Calculated properties

crystal, symmetry, system, functional, electron work function [eV], expt.
BiSc6S4 (bismuth scandium sulfide), No. 63, "(001) surface, Sc-terminated, with S beneath", DFT (r2SCAN), 3.03, -
Pu3Si2, P21/c, "(100) surface, ending in Si over Pu", DFT (r2SCAN), 3.41, -
La-Fe-Co-In compound La6FeCoIn2, No. 107, "(001) surface, La2In2-terminated, with Fe beneath", DFT (r2SCAN), 2.85, -
Heusler AlCo2Ti, No. 225, "(100) surface, terminated by half a plane of Co, with TiAl beneath", DFT (r2SCAN), 4.29, -
ErZrSb, I4/mmm, "(101) surface, ending in half a plane of Er over Zr", DFT (r2SCAN), 3.28, -
CuGaAl4Se8, P-42m, "(103) surface, ending in half a plane of CuGa over 2 Se", DFT (r2SCAN), 5.25, -
Sc-Pd-Ga compound ScPd2Ga, No. 225, "(111) surface, Sc-terminated, with Pd beneath", DFT (r2SCAN), 2.74, -
Zr5Ge4, P41212, "(001) surface, ending in half a plane of Zr over Zr and Ge", DFT (r2SCAN), 3.60, -
EuAu2Si2 (europium gold silicide), No. 139, "(001) surface, terminated by 2 Au, with Si beneath", DFT (r2SCAN), 4.20, -
Rh-V-Sn compound Rh2VSn, No. 139, "(101) surface, Rh-terminated, with Sn beneath", DFT (r2SCAN), 4.07, -
ScZn2, P63/mmc, "(10-11) surface, ending in Sc over 2 Zn", DFT (r2SCAN), 3.78, -
Sr6ScRu2O12, C2/m, "(110) surface, ending in half a plane of O over Sr, O and ScO", DFT (r2SCAN), 3.24, -
Nb3Te (niobium telluride), No. 223, "(110) surface, Te-terminated, with Nb beneath", DFT (r2SCAN), 4.04, -
SrIr2B2, Fddd, "(111) surface, ending in Sr over B", DFT (r2SCAN), 2.77, -
Mg-Rh-Pd compound Mg3RhPd2, No. 123, "(001) surface, Mg-terminated, with Rh beneath", DFT (r2SCAN), 2.95, -
Ni5InP (nickel indium phosphide), No. 123, "(101) surface, Ni-terminated, with Ni and InP beneath", DFT (r2SCAN), 4.42, -
L21 GeNi2Zn, -, "(100) surface, terminated by half a plane of Ni, with ZnGe beneath", DFT (r2SCAN), 4.55, -
Nb4AlC3, P63/mmc, "(0001) surface, ending in Nb over C", DFT (r2SCAN), 4.50, -
PrRu4Sb12 (praseodymium ruthenium antimonide), No. 204, "(110) surface, terminated by 2 Sb, with Sb beneath", DFT (r2SCAN), 4.68, -
Zr-Au-Zn-Sn compound ZrAuZnSn, No. 47, "(010) surface, terminated by half a plane of AuSn, with ZrZn beneath", DFT (r2SCAN), 4.76, -
CoPd2Se2, Ibam, "(110) surface, ending in Se over Pd", DFT (r2SCAN), 5.03, -
CoSi2, Cmce, "(001) surface, ending in half a plane of Si over Si", DFT (r2SCAN), 4.76, CoSi2 (Fm-3m): work function = 4.77 eV (photoemission in ultrahigh vacuum)
C14 WBe2, P63/mmc, "(0001) surface, ending in 3 Be over W", DFT (r2SCAN), 4.90, -
Ba-Pd-Ag-In compound Ba2Pd3AgIn4, No. 115, "(001) surface, terminated by half a plane of Ba, with Pd beneath", DFT (r2SCAN), 2.13, -
Y-Co-Zn compound Y6Co2Zn, No. 71, "(100) surface, Y-terminated, with Y and Y2Co2Zn beneath", DFT (r2SCAN), 2.92, -
β-tantalum, No. 113, "(001) surface, terminated by 4 Ta, with 11 Ta beneath", DFT (r2SCAN), 3.72, "Ta (Im-3m): work function = 4.15 eV (single crystal, (001) face)"
TaIr2Ge2 (tantalum iridium germanide), No. 58, "(010) surface, Ta-terminated, with IrGe beneath", DFT (r2SCAN), 3.88, -
Rh-Ir compound RhIr3, No. 139, "(101) surface, terminated by half a plane of Rh, with Ir beneath", DFT (r2SCAN), 4.92, -
Y-Au-Al compound Y3Au2Al, No. 123, "(100) surface, Au2Al-terminated, with 3 Y beneath", DFT (r2SCAN), 4.37, -
Co-Ga-Al compound Co2GaAl, No. 225, "(111) surface, terminated by half a plane of Co, with Al beneath", DFT (r2SCAN), 4.48, -
Mn3Pt, P-4m2, "(111) surface, ending in Mn3Pt over Mn3Pt", DFT (r2SCAN), 4.48, -
Ir-Sn compound IrSn2, No. 225, "(100) surface, terminated by half a plane of Sn, with Ir beneath", DFT (r2SCAN), 4.30, -